Ba2FeNbO6 (P4/mmm), +1.6% equibiaxial strain in (110) by GGA-PBEsol → net magnetization 0.4 μ_B/atom
alpha-quartz SiO2 (P3121), +1% biaxial strain in the (0001) plane by GGA-PBE (remark: without LO-TO splitting) → maximum zone-center phonon frequency (no LO-TO splitting) 1139 cm-1; vs experiment: unstrained SiO2 (P3221): highest zone-centre phonon 1157 cm⁻¹ (1.5 K, infrared reflectivity fit)